Calculated properties

Formula; Space group; System; Theory; Remark; Result; measured
P2Te3; P21, no. 4; spin-unpolarized; r2SCAN+rVV10; -; "density 4.80 g/cm³; cohesive energy 2.78 eV/atom"; -
manganese chromium sulfide MnCrS2; C2/m, no. 12; -; r2SCAN+rVV10; -; formation energy -0.97 eV/atom; -
double perovskite Gd2MgTiO6; -; -; DFT (r2SCAN); -; calculated least direct gap 3.82 eV; -
TaNiIr2 intermetallic; P4/mmm, no. 123; -; DFT (r2SCAN); -; volume 14.0 Å³/atom; -
LaYCo10 intermetallic; P6/mmm, no. 191; -; DFT (r2SCAN); -; formation energy -0.02 eV/atom; -
Nd2CrN2S; Pmmn; -; hybrid DFT (HSE06); -; formation energy -1.43 eV/atom; -
Ag4CoO4; P42/nmc; -; DFT (r2SCAN); -; formation energy -0.27 eV/atom; -
K3SbS4; I-43m; -; r2SCAN+rVV10; -; magnetic moment 0.00 μB/atom; -
KTiS2; R-3m; -; r2SCAN+rVV10; the magnetic order is undecided; "largest atomic moment 0.77 μB; magnetisation 0.00 T; size of the spin polarisation at Fermi level 0.0 %; lead of parallel spins over the best other order -1 meV per magnetic atom"; -
MoBr3 (molybdenum tribromide); P63/mcm, no. 193; -; r2SCAN+U+rVV10; -; "largest atomic moment 2.25 μB; magnetisation 0.00 T; lead of parallel spins over the best other order -128 meV per magnetic atom"; -
Co2Pt8Be intermetallic; P4/mmm, no. 123; -; DFT (r2SCAN); -; "density 17.82 g/cm³; cohesive energy 5.52 eV/atom"; -
CoF4 (cobalt tetrafluoride); P21/c, no. 14; -; r2SCAN+U; -; "lowest optical vibration at Γ 78 cm⁻¹; highest vibration at Γ, without the longitudinal shift 790 cm⁻¹"; -
lead europium selenide PbEuSe2; P4/mmm, no. 123; -; DFT (r2SCAN); -; "largest atomic moment 6.85 μB; magnetisation 0.00 T; size of the spin polarisation at Fermi level 0.0 %; lead of parallel spins over the best other order -3 meV per magnetic atom"; -
Cu2GaBS4; I-4, no. 82; -; DFT (r2SCAN); -; "density 4.29 g/cm³; energy above competing phases 9 meV/atom; cohesive energy 4.15 eV/atom"; -
CsSbCl6; R-3m; -; DFT (r2SCAN); -; calculated least direct gap 1.91 eV; -
Zr5GaSn3 intermetallic; P63/mcm, no. 193; -; DFT (r2SCAN); -; volume 21.4 Å³/atom; volume = 21.21 Å³/atom (diffraction)
brownmillerite Sr2Mn2O5; Ima2, no. 46; -; r2SCAN+U; -; volume 13.3 Å³/atom; Sr2Mn2O5 (Pbam): volume = 12.58 Å³/atom (diffraction)
LiBaPO4 (lithium barium phosphate); I-4, no. 82; -; DFT (r2SCAN); -; "shear modulus 29 GPa; Young's modulus 75 GPa"; -
potassium niobium tungsten oxide KNbWO6; P2, no. 3; -; DFT (r2SCAN); -; volume 13.6 Å³/atom; -
LuAlO3 (LuAP); R-3c, no. 167; -; hybrid DFT (HSE06); -; formation energy -3.38 eV/atom; -
Mg5NiMnO8; Immm; -; DFT-PBE; -; volume 9.8 Å³/atom; -
B2 ScZn; Pm-3m; -; the RPA on formation and cohesion (on PBEsol's orbitals); -; "formation energy by the RPA -0.40 eV per atom; cohesive energy by the RPA 2.75 eV per atom"; formation enthalpy = -83 kJ/mol (298 K, high-temperature direct synthesis calorimetry)
ScMgCu intermetallic; P-62m, no. 189; spin-unpolarized; DFT (r2SCAN); -; bulk modulus 73 GPa; -
nickel zirconium sulfide NiZr2S4; C2/m, no. 12; spin-unpolarized; r2SCAN+rVV10; -; volume 19.4 Å³/atom; -